Crystal	Symmetry	Case	Method	Remark	Result	experiment
SnSSe	P1	-	PBE0@PBE	-	calculated VBM–CBM gap 3.0 eV	SnSSe (alloy, P-3m1): band gap 1.59 eV (nanostructure, diffuse reflectance)
GaAl2AsSb2	Imm2	(100) surface, film thickness 8.5 Å	r2SCAN+D3(BJ)	doubtful: it includes the strain energy of another functional's geometry	E_surf 0.8 J/m2	-
CuAu-type NiPt	-	(110) surface, film thickness 9.6 Å	GGA-PBE	-	E_vac − E_F 5.3 eV	-
Cu4Al3	R-3m	Ge-on-Al substitution (next to 9 Al and 3 Cu), Ge doping level: 16.7%	r2SCAN meta-GGA	-	electronic density of states near the Fermi level (within about 0.4 eV) 0.299 states/eV per atom	-
2H-GaSb	-	-	DFT-LDA	doubtful: it includes the strain energy of another functional's geometry	formation energy -0.1 eV atom⁻¹	GaSb (F-43m): formation enthalpy -41.8 kJ/mol (298 K)
SnSiGe2	P3m1	neutral Ge vacancy (site 6 of 6), 36-atom cell	r2SCAN meta-GGA	doubtful	net μ_spin per cell 0.308 μB; largest single-site spin moment (m_max) 0.041 μB	-
Ga3Al3As5Sb	P3m1	neutral Ga-on-Al antisite defect (site 1 of 3), 36-atom cell, chemical potentials of the pure elements	PBE+D3(BJ)	doubtful: it includes the strain energy of another functional's geometry	energy of formation 0.2 eV	-
PbSiN2	P3m1	sheet, 1 layer	SCAN	doubtful	E_vac − E_VBM 6.2 eV	-
Ge2SbInS5	P3m1	-	HSE06@PBE	-	calculated VBM–CBM gap 1.2 eV	-
Li2H2SeO5	P21	N-on-O substitution (site 3 of 5), N doping level: 10%	HSE06@PBE	doubtful	calculated widest band gap in the vicinity of the Fermi level 2.878 eV	-
Ti3Pd5	P4/mmm	In-on-Pd substitution (next to 5 Pd and 5 Ti), 1 of 20 replaced	GGA-PBE	-	electronic density of states near the Fermi level (within about 0.4 eV) 0.793 states/eV per atom	-
Pt2AgZn	P4/mmm	Mg-on-Ag substitution, 1 of 8 replaced	GGA-PBE	-	electronic density of states near the Fermi level (within about 0.4 eV) 0.344 states/eV per atom	-